Simulation summary

We ran DFT (r2SCAN) on YCr4Fe8 [I4/mmm] and found that its V/N is 12.9 Å³/atom.

We ran r2SCAN+rVV10 on Tl3La2YSe6 [C2/m] and found that its V/N is 30.6 Å³/atom.

When CaMn2O4 [P-1] is calculated with r2SCAN+U, the V/N is 12.5 Å³/atom. In experiments on CaMn2O4 (Pbcm), the volume is 10.89 Å³/atom (293 K, diffraction).

When Mg2ScNpN4 [P2/m] is calculated with DFT (r2SCAN), the V/N is 11.9 Å³/atom.